Calculated properties

rev-vdW-DF2 predicts that rhombohedral BiSb$_{3}$Se$_{3}$Te$_{3}$ [R3m] ((001) plane strained biaxially by -2.25%) has a volume of 29.7 Å³ per atom.
DFT (LDA) gives K2Au3 [Immm] (+3.6% biaxial strain in the (001) plane) a volume of 26.3 Å³ per atom. In experiments on unstrained K2Au3 (Immm), the volume is 27.04 Å³/atom (diffraction).
DFT-PBEsol gives rhombohedral AlIn$_{2}$ScO$_{6}$ [R3] (R3 configuration, 58% heteroatomic pairs) a volume of 11.3 Å³ per atom.
PET-OMat-S (machine-learned potential) predicts that CoNiAl3 [R3m] (-1% biaxial strain in the (0001) plane) has a volume of 13.4 Å³ per atom.
optB88-vdW gives trigonal MoSeTe [P-3m1] a volume of 24.5 Å³ per atom.
DFT-r2SCAN predicts that tetragonal TiZr$_{2}$Ba$_{3}$O$_{9}$ [P4/mmm] has a volume of 14.2 Å³ per atom.
PET-OMat-S (machine-learned potential) predicts that MgO [F-43m] has a volume of 12.3 Å³ per atom. As measured, MgO (Fm-3m) has a volume of 9.35 Å³/atom (300 K, diffraction).
DFT-PBEsol predicts that AuTe₂I [Pmma, No. 51] (+2.4% (001) biaxial strain) has a volume of 30.6 Å³ per atom. Experiment gives unstrained AuTe2I (Pmma) a volume of 30.24 Å³/atom (diffraction).
optB88-vdW predicts that Au [Fm-3m] has a volume of 18.0 Å³ per atom. In experiments on it, the volume is 16.96 Å³/atom (diffraction).
PET-OMAD-S (machine-learned potential) gives HfTiNbN3 [P3m1] a volume of 10.4 Å³ per atom.
PET-OMat-S (machine-learned potential) gives Sn3Pb3Si2 [Pmm2] (at 0.5 GPa) a volume of 34.0 Å³ per atom.
PET-MAD-S 1.6 (machine-learned potential) gives In₄GaAlN₆ [P3m1, no. 156] a volume of 14.0 Å³ per atom.
DFT-PBEsol predicts that Pb4SeSTe2 [P4/mmm] has a volume of 30.2 Å³ per atom.
DFT-PBE predicts that tetragonal Ga$_{2}$TeSe [P4/mbm] has a volume of 26.3 Å³ per atom.
DFT (LDA) gives SbNbP₂Cl₂ [P6̄m2, no. 187] a volume of 19.4 Å³ per atom.
MACE-MPA-0 (machine-learned potential) gives α-Sn [Fd-3m] (at 6 GPa) a volume of 32.0 Å³ per atom. As measured, Sn (Fd-3m) at ambient pressure has a volume of 34.19 Å³/atom (diffraction).
MACE-MPA-0 (machine-learned potential) gives monoclinic Co$_{2}$Li$_{3}$SbO$_{6}$ [C2/m] a volume of 10.1 Å³ per atom.
DFT-PBE predicts that orthorhombic Zr$_{2}$BiKO$_{6}$ [Amm2] has a volume of 14.8 Å³ per atom.
PET-OMat-S (machine-learned potential) predicts that monoclinic Ti$_{3}$SiO$_{8}$ [C2/m] ((001) plane strained biaxially by +1.6%) has a volume of 10.1 Å³ per atom.
PET-OMat-S (machine-learned potential) predicts that orthorhombic CrB$_{4}$ [Immm] has a volume of 7.4 Å³ per atom. In the lab, it shows a volume of 7.45 Å³/atom (diffraction).
MACE-MPA-0 (machine-learned potential) gives Fe2IrPd3Ni2 [Pmmm] a volume of 13.5 Å³ per atom.
PET-MAD-S 1.6 (machine-learned potential) gives ω-WB$_{2}$ ((10-10) plane strained biaxially by +0.5%) a volume of 9.2 Å³ per atom. Experiment gives unstrained WB2 (P63/mmc) a volume of 8.91 Å³/atom (diffraction).
MACE-MPA-0 (machine-learned potential) gives Ni3Cu3Sn2 [Pm] (-1% uniaxial strain along [001]) a volume of 13.5 Å³ per atom.
PET-MAD-S 1.6 (machine-learned potential) predicts that hexagonal Sr$_{2}$CsAsI$_{2}$ [P-6m2] has a volume of 40.8 Å³ per atom.